DFT results

ordered Zr₀.₅Ti₀.₅C [R3̄m], (112̄0) face, 9.5 Å film by HSE06 hybrid DFT → computed band gap 0.00 eV
Nb4SiBi2, (100) film, about 10 Å thick (on the ordered crystal's own axes) by HSE06 hybrid DFT → computed band gap 0.00 eV
NiWO4 [P2/c], (010) surface, 16.9 Å film by HSE06 hybrid DFT (remark: not the ground state) → computed band gap 3.59 eV; vs experiment: NiWO4 (P2/c): optical gap = 3.0 eV (from a Tauc plot that assumes an indirect gap, at room temperature, by optical absorption, on a platelet of compacted powder)
InAl₂GaAs₂Sb₂ [Cm] by DFT (PBEsol) → computed band gap 0.35 eV
Ga₄NPAs₂ [I4̄2m], (100) face, 5.3 Å film by r2SCAN meta-GGA → computed band gap 0.57 eV
LaAg₂Al₂ [P4/nmm] by HSE06 hybrid DFT → computed band gap 0.00 eV
Si4C3Ge [Pmc21] by HSE06 hybrid DFT → computed band gap 1.28 eV
FeTi2Si2 [P4/mbm], (100) surface, 12.0 Å film by PBEsol+DMFT → computed band gap 0.00 eV